First-principles data

TiVW2C4 in P-3m1 by r²SCAN -> average volume per atom 9.9 Å^3/atom
RhRuH6 in Imm2, no spin by r²SCAN -> average volume per atom 6.7 Å^3/atom
Zr7Cu2Te2 in Imm2 by r²SCAN -> average volume per atom 21.6 Å^3/atom
Al3Ni2Gd in P6/mmm by r²SCAN -> average volume per atom 15.8 Å^3/atom
CsCu3TiS4 in P2 by r2SCAN+rVV10 -> average volume per atom 24.1 Å^3/atom
KWSbO6 in Cmc21 by r²SCAN -> average volume per atom 14.0 Å^3/atom
Rb2HfF6 in Fm-3m by r²SCAN -> average volume per atom 18.9 Å^3/atom; vs experiment: Rb2HfF6 (P-3m1): volume 17.43 Å³/atom (diffraction)
Na2BiAuO4 in P-1 by r²SCAN -> average volume per atom 15.5 Å^3/atom